At the r²SCAN level, intermetallic Co5IrNi3 (P31m) shows a magnetic moment of 1.35 μB per atom.
In experiments on Si0.5Ge0.5 (alloy, amorphous), the optical gap is 1.43 eV (film, hydrogenated a-Si,Ge:H, about 50 at.% Ge, magnetron sputtered, Tauc plot). At the GGA-PBEsol level, SiGe (P21) shows a calculated band gap of 0.74 eV.
At the PET-OMAD-S (machine-learned potential) level, beryllium silver tin telluride (BeAg2SnTe4) (I-42m) (sheared by +1.5% between the [100] and [001] axes) (remark: without LO-TO splitting) shows a highest zone-center phonon of 457 cm⁻¹.
According to GGA-PBEsol, scandium aluminum nitride (Sc6AlN7) (R-3) has an elastic constant C44 of 153.1 GPa, a Poisson's ratio (Hill average) of 0.201, a longitudinal speed of sound in a polycrystal of 9.966 km/s, a transverse speed of sound in a polycrystal of 6.096 km/s and an elastic Debye temperature of 907.2 K.
In experiments on TiCo2Ga (Fm-3m), the saturation moment per atom is 0.1875 μB. At the r²SCAN level, intermetallic TiCo2Ga (Fm-3m) shows a magnetic moment of 0.26 μB per atom.
According to GGA-PBEsol, titanium tantalum silicide (Ti2TaSi2) (P4/mbm) has a volume of 14.9 Å³ per atom.
At the GGA-PBEsol level, Ba3B2Hf3O12 (P-62m) shows a bulk modulus of 140 GPa.
At the HSE level, Sn3Si7 (I-4m2) shows an elastic constant C44 of 54.50 GPa, a Poisson's ratio (Hill average) of 0.246, a Vickers hardness (empirical estimate) of 7.042 GPa, a longitudinal speed of sound in a polycrystal of 6.008 km/s, a transverse speed of sound in a polycrystal of 3.489 km/s and an elastic Debye temperature of 399.8 K.